Calculated properties

- tetragonal BNH₂ [P4₃2₁2, #96], 2 GPa: rVV10 (remark: without LO-TO splitting) top optical phonon 3475 cm⁻¹ [experiment: BNH2 (P43212) at ambient pressure: highest zone-centre phonon 3442 cm⁻¹ (105 K, ATR infrared spectroscopy)]
- TlIn4I5 [R-3m]: PET-OMat-S (machine-learned potential) lowest optical phonon at the zone centre (negative if imaginary) 19.76 cm⁻¹
- In2ZnSiO4 [C2/m], +4.5% biaxial strain in the (001) plane, other dimensions held: r²SCAN reflectance at 589 nm 46.81 %, refractive index at 589 nm 2.642, extinction coefficient at 589 nm 2.570, refractive index at 193 nm 1.453, extinction coefficient at 193 nm 0.850
- monoclinic C₃H₃BrN₂O₃ [P2₁/m, #11], biaxial ε∥ = -0.5%, (001) plane: r2SCAN+rVV10 (remark: doubtful) hole mass (harmonic mean over directions) 2.627 m_e
- tetragonal NpOSe [P4/nmm, #129], +1.6% [100] uniaxial strain: r²SCAN (remark: doubtful: the cells may be in different spin or electronic states, so their differences needn't come from the stated change) density of states within about 0.2 eV of the Fermi level 0.880 states/eV per atom, spin polarisation near the Fermi level 98.55 %, largest spin moment on one atom 3.186 μB
- trigonal HfBaSb₂O₈ [P3̄m1, #164]: MACE-MPA-0+D3(BJ) (machine-learned potential) elastic constant C44 11.04 GPa, Poisson's ratio (Hill average) 0.376, longitudinal speed of sound in a polycrystal 4.079 km/s, transverse speed of sound in a polycrystal 1.817 km/s, elastic Debye temperature 233.2 K
- monoclinic ordered ZnIn₀.₅Al₁.₅O₄ [Cm, #8]: r²SCAN volume 10.4 Å³ per atom
- Cs2TeO4 [I4/mmm]: GGA-PBEsol lowest optical phonon at the zone centre (negative if imaginary) 76.05 cm⁻¹, mean electronic relative permittivity 4.211, long-wavelength refractive index (mean over directions) 2.052
- monoclinic ordered Sr₂Mg₀.₅Zn₀.₅Sb₂ [Cm, #8], biaxial ε∥ = +0.75%, (001) plane: HSE calculated smallest direct gap 1.283 eV
- rhombohedral InAgSeS [R3m, #160]: HSEsol calculated smallest direct gap 0.572 eV
- trigonal cesium hexafluororhenate(IV) [P3̄m1, #164]: DFT-LDA calculated band gap 1.19 eV
- tetragonal InPdMg₅ [P4/mmm, #123]: HSE energy of formation -0.34 eV per atom
- cubic InIrZrMg [F4̄3m, #216]: r²SCAN mean electron mass 1.06 electron masses
- TaPd6Zn [P4/mmm]: PET-OMat-S (machine-learned potential) volume 15.3 Å³ per atom
- rhombohedral Bi₂CaLi₂Na₂ [R3̄m, #166]: vdW-DF-C09 lowest optical phonon at the zone centre (negative if imaginary) 53.24 cm⁻¹
- cubic iridium disulphide [Pa3̄, #205]: HSE volume 15.2 Å³ per atom [experiment: IrS2 (Pnma): volume 16.54 Å³/atom (diffraction)]
- monoclinic SnZn₂As₃ [Cc, #9]: N12 (remark: doubtful: it includes the strain energy of another functional's geometry) energy of formation -0.06 eV per atom
- NpCl3 [P63/m]: HSE calculated band gap 3.09 eV
- SnZnSSe [P3m1], +3% biaxial strain in the (0001) plane: HSE mean electron mass 0.16 electron masses
- tetragonal TlGaFe₆ [P4/mmm, #123]: HSE net moment 2.06 μB per atom
- monoclinic Cd₆STe₅ [C2/m, #12]: GGA-PBEsol density 7.280 g/cm³, mean distance to the nearest neighbour 2.875 Å, lattice constant a 21.69 Å, lattice constant b 4.124 Å, lattice constant c 7.258 Å, β of the conventional cell 109.1 °
- Au3Cu [Pmmn], +1.6% biaxial strain in the (001) plane: optPBE-vdW density of states within about 0.2 eV of the Fermi level 0.314 states/eV per atom
- cubic Au₇Si [Fm3̄m, #225]: TM (remark: doubtful: it includes the strain energy of another functional's geometry) energy of formation 0.07 eV per atom
- tialite (dialuminium titanium pentaoxide), +1% [001] uniaxial strain: GLLB-SC calculated smallest direct gap 5.349 eV
- rhombohedral Al₅W [R32, #155]: HSE calculated band gap 0.00 eV
- rhombohedral PbSrH₆ [R3̄, #148]: PET-MAD-S 1.6 (machine-learned potential) energy of formation 0.21 eV per atom
- monoclinic HgSn₂Pb₂S₅ [Cm, #8], biaxial ε∥ = +1%, (001) plane: HSE mean electron mass 0.32 electron masses
- Ba4Ru2SO7 [C2/m]: r²SCAN density of states within about 0.4 eV of the Fermi level 0.536 states/eV per atom
- triclinic C₄₆H₂₆Br₆N₈O₁₂ [P1̄, #2]: HSE06+D3(BJ) calculated band gap 2.25 eV
- monoclinic aluminum orthoniobate, +1.6% [010] uniaxial strain: r2SCAN+rVV10 (remark: doubtful) hole mass (harmonic mean over directions) 3.047 m_e
- trigonal Sn₂ZrTe₆ [P3̄m1, #164]: r2SCAN+D3(BJ) energy of formation -0.44 eV per atom
- triclinic ordered NaAl₀.₅Ga₀.₅S₀.₅Se₁.₅ [P1, #1]: MACE-MPA-0 (machine-learned potential) energy of formation -0.99 eV per atom